Simulation summary

According to AM05, a nanosheet of TaAsCl (uniaxially strained by +0.8% along a shortest lattice vector) (remark: doubtful: the cells may differ in a second way, such as a distortion that only some of them made, so their differences needn't come from the stated change) has a density of states within about 0.2 eV of the Fermi energy of 0.441 states/eV per atom. According to DFT-PBEsol, HfMoO5 (space group Pm) (+1.5% biaxial strain in the (001) plane) has a lattice constant a of 3.970 angstrom, a lattice constant b of 3.819 angstrom, a unit-cell edge length c of 6.433 angstrom, a ρ$_{calc}$ of 6.115 g/cm^3, an average nearest-neighbor distance ⟨d$_{NN}$⟩ of 1.882 angstrom and a minimum distance from O to its nearest neighbors of 1.769 angstrom. At the DFT-PBEsol level, Zr$_2$Au$_3$In$_3$ (space group Amm2) shows a ρ$_{calc}$ of 11.86 g/cm^3, an average nearest-neighbor distance ⟨d$_{NN}$⟩ of 2.911 angstrom, a lattice constant a of 4.810 angstrom, a lattice constant b of 6.239 angstrom, a unit-cell edge length c of 10.44 angstrom and a ⟨d⟩ from the Zr site to its 12 NNs of 3.026 angstrom. At the DFT (LDA) level, ScNbPTe$_2$ (space group R3m) shows a density of states within about 0.2 eV of the Fermi energy of 0.696 states/eV per atom. At the PBE+U level, ZnGeVO4 (space group Pnma) shows a lattice constant a of 10.78 angstrom, a lattice constant b of 6.212 angstrom and a unit-cell edge length c of 5.019 angstrom. Experiment gives SnS2 (hexagonal, P-3m1) a formation enthalpy of -153.6 kJ/mol (298.15 K). At the PET-MAD-S 1.6+D3(BJ) (machine-learned potential) level, SnS$_2$ (tin disulfide) (space group Fd$\bar{3}$m) shows a formation enthalpy of -0.6 eV atom⁻¹. At the DFT (LDA) level, HgScPd2 (space group Fm-3m) (in the Pd2AuHg lattice) shows a wavenumber of the lowest-lying optical phonon at the Brillouin zone centre (negative if imaginary) of 122.9 cm-1. At the DFT-PBEsol level, SrSnNb$_2$O$_6$ (space group P4/mmm) shows a formation enthalpy of -2.5 eV atom⁻¹. At the SevenNet-l3i5+D3(BJ) (machine-learned potential) level, β-GaSe (space group P63/mmc) (+2% biaxial strain in the (0001) plane, other dimensions held) shows an E$_{strained}$ − E$_{unstrained}$ of 6.834 meV/atom and an average in-plane normal stress (+ tensile, − compressive) of 2.102 GPa. According to HSEsol, Ba$_4$Cu$_2$O$_3$Se$_3$ (space group Cm) (constrained to the Ba$_4$Cu$_2$O$_3$S$_3$ lattice) has a calculated band-gap energy of 0.8 eV. At the DFT-r2SCAN level, RuCoNiAl$_6$ (space group P3m1) shows a formation enthalpy of -0.3 eV atom⁻¹. When unstrained YNi (Pnma) is measured, the volume is 20.34 Å³/atom (diffraction). At the DFT-PBEsol level, FeB-type YNi (under biaxial strain of -1.6% in the (001) plane) shows a volume per atom of 19 Å³/atom.